DFT results

Calculations on beta-TiBr3 (P63/mcm) (+1.2% biaxial strain in the (0001) plane) with PBE+D3(BJ) yield a cell parameter a of 6.632 Å, a lattice constant c of 5.884 Å, a density of 4.262 g/cm3, a ⟨d_NN⟩ of 2.561 Å, a shortest Ti–neighbor distance in the first coordination shell of 2.561 Å and a longest Ti–X distance (X = first-shell neighbor) of 2.561 Å. Experimentally, unstrained TiBr3 (P63/mcm) has a = 6.595, c = 6.095 Å (powder). Experimentally, unstrained TiBr3 (rhombohedral, R-3) has a density of 4.24 g/cm³ (X-ray diffraction).

Calculations on GeMoSi (Cmcm) (-1% biaxial strain in the (010) plane) with r²SCAN+rVV10 yield a D(E) averaged from about 0.2 eV below to about 0.2 eV above E_F of 0.102 states/eV per atom.

Calculations on Hf2NbC3 (P-3m1) with SevenNet-0 (machine-learned potential) yield a bulk modulus B_0 of 268 GPa.

Calculations on half-Heusler FeSbTa with SevenNet-l3i5 (machine-learned potential) yield a frequency of the lowest Γ-point optical mode (negative values denote imaginary frequencies) of 125.7 cm-1.

With DFT (PBE), we obtain for tantalum disilicide (TaSi2) (Fddd) a frequency of the lowest Γ-point optical mode (negative values denote imaginary frequencies) of 139.9 cm-1.

With SCAN, we obtain for AgAs (P6_3/mmc) a theoretical energy band gap of 0.00 eV.

Calculations on ZrWMo2Se2Te6 (Pm) (at 4 GPa) with DFT-LDA yield a cell volume per atom of 22.5 Å³/atom.

With HSE06 hybrid DFT, we obtain for chalcopyrite copper aluminium ditelluride (+1.2% uniaxial strain along [110]) a theoretical lowest direct band-gap energy E_dir of 1.911 eV. Experimentally, unstrained CuAlTe2 (I-42d) has a band gap of 2.06 eV (approximate).

Calculations on SSe2TeZn4 (Pm) (-0.75% biaxial strain in the (010) plane) with DFT (PBEsol) yield a cell volume per atom of 22.6 Å³/atom.

With DFT (PBE), we obtain for IrNi5Pd2Si8 (Pm) (+1.5% uniaxial strain along [100]) a cell parameter a of 5.402 Å, a unit-cell edge length b of 3.350 Å, a lattice constant c of 11.77 Å, a density of 7.195 g/cm3, a ⟨d_NN⟩ of 2.338 Å and a shortest Ir–neighbor distance in the first coordination shell of 2.399 Å.

Calculations on Y2AlBN4 (Cm) (at 2.5 GPa) with r2SCAN meta-GGA yield a direction-averaged hole mass m_h (harmonic mean) of 1.839 m_0.

Calculations on PbSeSnTe (P4/mmm) with DFT (PBEsol) yield a cell volume per atom of 30.1 Å³/atom.

With r²SCAN+rVV10, we obtain for Sc5In2N7 (R-3m) a theoretical lowest direct band-gap energy E_dir of 1.384 eV.

Calculations on BCIn (P-6m2) with DFT-LDA yield a cell volume per atom of 11.7 Å³/atom.

With r2SCAN meta-GGA, we obtain for VPbS2 (P63/mmc) (-2% biaxial strain in the (11-20) plane) a lattice strain perpendicular to the (11-20) planes of 0.952 %.

Calculations on manganese diboride (MnB2) (P6/mmm) (+2.25% shear strain between [11-20] and [0001]) with SCAN (remark: not the ground state) yield a theoretical energy band gap of 0.00 eV. As measured, unstrained MnB2 (P6/mmm) has a band gap of 0 eV (a metal, no gap).

With DFT-LDA, we obtain for RuFe3C4 (R3) (-0.75% biaxial strain in the (11-20) plane) (remark: doubtful: the k-points may have missed a band edge, or a crossing of bands) a theoretical energy band gap of 0.22 eV.

Calculations on Al3As3V2 (R32) (spins alternating (10-10) planes) with DFT (PBEsol) yield a D(E) averaged from about 0.4 eV below to about 0.4 eV above E_F of 0.569 states/eV per atom, a maximum local spin moment of 0.001 μ_B and an energy difference E − E_FM (reference initialized as FM) of -67.72 meV per V atom.

Calculations on AuCa2N (Fm-3m) (at 2.5 GPa) with AM05 yield a theoretical lowest direct band-gap energy E_dir of 0.579 eV.

Calculations on γ-GaSe (R3m) (+2% biaxial strain in the (0001) plane) with PBE+D3(BJ) yield a cell volume per atom of 25.2 Å³/atom. Experimentally, unstrained GaSe (P63/mmc) has a volume of 24.13 Å³/atom (diffraction).

With DFT (PBE), we obtain for GaInP2 (P-4m2) (on the lattice of InGaAs2) (remark: doubtful) a shear modulus (VRH average) of 31.58 GPa, an E_Hill of 72.64 GPa, an elastic stiffness c11 of 78.44 GPa, an elastic stiffness c12 of 7.04 GPa, an elastic stiffness c13 of 17.62 GPa and an elastic stiffness c33 of 69.86 GPa.

Calculations on CuN2RbTi (P-4m2) (-3% uniaxial strain along [100]) with DFT (PBE) yield a direction-averaged hole mass m_h (harmonic mean) of 1.315 m_0.

Calculations on Co2Ir (C2/c) (-0.75% biaxial strain in the (001) plane) with DFT (PBE) yield a longest Co–X distance (X = first-shell neighbor) of 2.602 Å and a lattice strain perpendicular to the (001) planes of 0.425 %.

With r2SCAN meta-GGA, we obtain for AlBNP (R3m) a cell volume per atom of 11.5 Å³/atom.

With DFT (PBE), we obtain for AlGaN2 (Pmn2_1) a cell parameter a of 3.172 Å, a unit-cell edge length b of 5.495 Å, a lattice constant c of 5.136 Å, a density of 4.627 g/cm3, a ⟨d_NN⟩ of 1.915 Å and a shortest Al–neighbor distance in the first coordination shell of 1.895 Å.

With MACE-MPA-0 (machine-learned potential), we obtain for AgCe2CoIn (Pmc2_1) a cell volume per atom of 22.9 Å³/atom.

With DFT (PBEsol), we obtain for cubic lead titanium oxide (Pm-3m) (started as Pmmm) a ΔE relative to Pm-3m of 0.00 meV atom⁻¹.

With GFN1-xTB (tight binding), we obtain for As6Ga7Sb (I-4m2) (-0.8% biaxial strain in the (001) plane) a strain energy E_s of 0.795 meV atom⁻¹ and a mean biaxial stress (tension positive) of -0.659 GPa.

Calculations on AlGa2LuO6 (R3) (R3 order with 54% unlike pairs) with DFT (PBE) yield an energy per atom referenced to the R3-ordered phase with 46% unlike pairs of -1.229 meV atom⁻¹.

With PBE+D3(BJ), we obtain for In4SSe3 (P-3m1) (P-3m1 order with 17% unlike pairs) an energy relative to the ordered P3m1 structure of 0.055 meV atom⁻¹ and a direction-averaged hole mass m_h (harmonic mean) of 0.145 m_0.

Calculations on NbZr3O8 (I4/mmm) with DFT (PBE) yield a formation energy per atom of -3.06 eV per atom.

With GFN1-xTB (tight binding), we obtain for SSe7W4 (P3m1) (-2.4% biaxial strain in the (0001) plane) a direction-averaged hole mass m_h (harmonic mean) of 1.225 m_0, a strain energy E_s of 14.46 meV atom⁻¹ and a mean biaxial stress (tension positive) of -5.442 GPa.